Calculated properties

AM05 run on Cu2Al3 in P-3m1 finished: mean atomic volume = 15 A^3/atom
DFT (r2SCAN) run on NbZrLa2Ge2 in #71 finished: mean atomic volume = 25 A^3/atom
SevenNet-0 (machine-learned potential) run on CdGeSe2 in #123 finished: mean atomic volume = 23 A^3/atom
DFT (r2SCAN) run on PtAu in P4/nmm finished: mean atomic volume = 16 A^3/atom
HISS run on Ga4BAs5 in #82 finished: mean atomic volume = 20 A^3/atom
DFT-PBEsol run on W3NbTa2C4 in #6 finished: mean atomic volume = 12 A^3/atom
PET-MAD-S 1.6 (machine-learned potential) run on LaY2Sn in P4/mmm finished: mean atomic volume = 31 A^3/atom
SevenNet-0 (machine-learned potential) run on Ag2ScLaF8 in #139 finished: mean atomic volume = 15 A^3/atom
TM run on AgNi3N in #221, ε_biax = +3% in the (001) plane finished: mean atomic volume = 11 A^3/atom
SOGGA11 run on MgZn2WAs4 in I-42m finished: mean atomic volume = 24 A^3/atom
DFT (r2SCAN) run on Cs2PoI6 in #87 finished: mean atomic volume = 48 A^3/atom [expt.: Cs2PoI6 (Fm-3m): volume = 45.52 Å³/atom (diffraction)]
HSE06+D3(BJ) run on TiZrHf2S4Se4 in #1 finished: mean atomic volume = 21 A^3/atom
PET-OMat-S (machine-learned potential) run on Sn3GeSi6 in #160 finished: mean atomic volume = 25 A^3/atom
EAM (force field) run on AlNi2Pd in #123 finished: mean atomic volume = 14 A^3/atom
OFR2 run on SrRhGa in P4/nmm, -1.5% biaxial strain in the (001) plane finished: mean atomic volume = 23 A^3/atom
DFT-PBEsol run on CaBa2Sb2 in #164 finished: mean atomic volume = 39 A^3/atom
r²SCAN+rVV10 run on H-phase AlTi2N finished: mean atomic volume = 13 A^3/atom
DFT (r2SCAN) run on Ag2BeSiO4 in #82 finished: mean atomic volume = 11 A^3/atom
hybrid DFT (HSE06) run on Ga2InPAs2 in #44 finished: mean atomic volume = 24 A^3/atom
PET-OMat-S (machine-learned potential) run on L12 Pd3Au finished: mean atomic volume = 16 A^3/atom
PET-OMAD-S (machine-learned potential) run on ZrSiC2 in #8 finished: mean atomic volume = 12 A^3/atom
r²SCAN+D3(BJ) run on In2TeSe in #1 finished: mean atomic volume = 30 A^3/atom
MS-PBEl run on Mg4P2O in I4/mmm finished: mean atomic volume = 16 A^3/atom
DFT-PBEsol run on RuSi in #71 finished: mean atomic volume = 13 A^3/atom